| compound | symmetry | system | functional | remark | result | expt. |
|---|---|---|---|---|---|---|
| CeP5 | P21/m | - | DFT-r2SCAN | the magnetic order is undecided | magnetic moment 0.17 μ_B/atom | - |
| Ho2Zr2O7 pyrochlore | - | - | DFT-r2SCAN | - | εs 44.6 | - |
| Ta3Ru2Pt | Pmma, No. 51 | - | DFT-r2SCAN | - | hyperbolic bandwidth 0.00 eV; CIELAB chroma 2; L* colour parameter 79; CIELAB a* 1; b* value 2; smallest principal plasma frequency ħω_p 3.71 eV | - |
| MgNiAl2 | Cmcm, No. 63 | - | phonons alone in r²SCAN, at 300 K | - | electron λ_mfp (300 K, r2SCAN) 15.5 nm | - |
| YBCO (Ba2YCu3O7) | - | wavelength: 633, thickness: 10 | DFT-PBEsol | - | smallest principal plasma frequency ħω_p 0.86 eV; principal plasma energy ratio ħω_p,mid/ħω_p,max 0.76; reflectance (633 nm) 25 %; negative of the ratio of the real to the imaginary part of the permittivity at 633 nm 0.00; L* colour parameter 55; CIELAB a* 3 | - |
| K4SrHg4C24 | P6/mmm | - | DFT-PBEsol | - | volume 16.1 Å³/atom | - |
| LaCuTeSe | P3m1 | - | DFT-r2SCAN | - | enthalpy of formation -1.33 eV per atom | - |
| Na2As2SeS3 | P1 | - | DFT-r2SCAN | - | enthalpy of formation -0.69 eV per atom | - |
| Na2Ta2O5F2 | I4_1md, No. 109 | - | G0W0 with the Bethe-Salpeter equation (from r²SCAN) | estimated for the indirect exciton, with the direct one at 5.09 eV | calculated optical bandgap at the G0W0/BSE level 4.95 eV | - |
| VO2(ClO2) | Cc, No. 9 | - | r²SCAN+rVV10 | - | calculated minimum direct band gap 1.77 eV | - |
| Ba2HfSe4 | I4/mmm, No. 139 | - | r²SCAN+rVV10 | - | wavenumber of the softest optical phonon 40 cm⁻¹; highest phonon frequency at Γ with the non-analytical term correction 283 cm⁻¹ | - |
| wurtz-stannite Cu2CdSiSe4 | - | - | r²SCAN+rVV10 | - | magnetic moment 0.00 μ_B/atom | - |
| ordered CuAs1.5P0.5 | P-1, No. 2 | - | DFT-r2SCAN | - | enthalpy of formation -0.02 eV per atom | - |
| RbSeO2F | Pc, No. 7 | - | GLLB-SC | - | calculated minimum direct gap minus fundamental gap from GLLB-SC 0.00 eV | - |
| Sr2CaC3S | P2_1, No. 4 | - | BEEF-vdW | - | ρ 3.33 g/cc | - |
| Pb2GaNbO6 | R3m, No. 160 | - | DFT-r2SCAN | - | ρ 8.74 g/cc; energy relative to the most stable decomposition products 40 meV atom⁻¹; cohesive energy of the solid 5.25 eV per atom | - |
| Bi2Be2O5 | C2/c | - | DD-RSH-CAM with spin-orbit coupling | - | calculated energy by which the lowest direct gap exceeds the band gap with the DD-RSH-CAM functional 0.34 eV | - |
| TlInBr2 | Pmmn, No. 59 | - | DFT-r2SCAN | - | electron effective mass 0.28 mₑ | - |
| ScGa | Pm-3m | - | DFT-r2SCAN | - | ρ 5.11 g/cc; energy relative to the most stable decomposition products 52 meV atom⁻¹; cohesive energy of the solid 4.07 eV per atom; D(EF) 0.39 per eV per atom | - |
| SbBr2Cl | Cc, No. 9 | - | PBE+D3 | - | ρ 4.00 g/cc | - |
| zircon-type LuPO4 | I4_1/amd, No. 141 | - | r²SCAN, quasi-harmonic to first order | - | direction-averaged linear expansion coefficient αL(300 K) computed with the r2SCAN functional 4.8 ppm/°C; mean αL (r²SCAN, 300–1000 K) 5.9 ppm/°C; mode-averaged Grüneisen parameter at room temperature calculated with the r²SCAN functional 0.93; r2SCAN thermal pressure coefficient at room temperature 2.22 MPa/K; r2SCAN a-axis CTE at room temperature 4.6 ppm/°C; linear thermal expansion coefficient along the b axis at room temperature (r2SCAN) 4.6 ppm/°C | linear thermal expansion coefficient 6.2 10⁻⁶/K (zircon, 293 to 1273 K, dilatometer), linear thermal expansion coefficient 6 10⁻⁶/K (in the basal plane, 298 to 1273 K, high-temperature powder XRD) |
| K2Te3 | Immm, No. 71 | - | DFT-r2SCAN | - | enthalpy of formation -0.86 eV per atom | - |
| Ba7PbCl16 | Fm-3m | - | DFT-HSE06 | - | calculated VBM–CBM gap 5.89 eV | - |
| RbAlSiTe4 | Ama2, No. 40 | - | DD-r²SCANH with spin-orbit coupling | - | calculated VBM–CBM gap 2.29 eV | - |